{"formula": "body-centered cubic W", "xc": "WC", "D(E) averaged from about 0.2 eV below to about 0.2 eV above E_F [states/eV per atom]": 0.458, "mean Fermi speed [10⁵ m/s]": 8.166, "VRH shear modulus G [GPa]": 154.2, "Young's modulus E in the Hill approximation [GPa]": 399.4, "C11 [GPa]": 541.8, "C12 [GPa]": 215.5, "lab value": "shear modulus = 160.6 GPa (293 K), Young's modulus = 410 GPa (bcc), C11 = 522.4 GPa (single crystal, 300 K), C12 = 204.53 GPa (bcc, single crystal, 300 K)"}
{"formula": "Ti2CGe MAX phase", "sg": "P63/mmc", "case": "-2.25% uniaxial strain along [0001]", "xc": "PET-OMat-S (machine-learned potential)", "V/N [A^3/atom]": 13.3}
{"formula": "Al2CS", "sg": "R3m", "case": "+1% uniaxial strain parallel to [1-100]", "xc": "HSE06@PBE", "calculated smallest valence-to-conduction band gap at the same k-point [eV]": 2.724}
{"formula": "ordered Mg0.2Cd0.8Ag", "sg": "P4/mmm", "case": "ε_biax = -2% in the (110) plane", "xc": "GGA-PBE", "D(E) averaged from about 0.2 eV below to about 0.2 eV above E_F [states/eV per atom]": 0.245}
{"formula": "ruthenium germanide (Ru3Ge2)", "sg": "P-6m2", "xc": "PET-OMat-S (machine-learned potential)", "remark": "without LO-TO splitting", "maximum zone-center phonon frequency (no LO-TO splitting) [1/cm]": 297}
{"formula": "iron niobium selenide (FeNbSe4)", "sg": "P2/m", "xc": "GGA-PBEsol", "remark": "doubtful: it includes the strain energy of another functional's geometry", "formation enthalpy [eV atom⁻¹]": -0.47}
{"formula": "ZrSSe", "sg": "P-3m1", "xc": "PBE+D3(BJ)", "formation enthalpy [eV atom⁻¹]": -1.50}
{"formula": "platinum cobalt tantalum arsenide (PtCoTaAs3)", "sg": "Pmc21", "xc": "GGA-PBE", "calculated lowest unoccupied minus highest occupied band energy on the Brillouin-zone sampling grid (can exceed the band gap, 0 if smaller than 0.1 eV) [eV]": 0.00}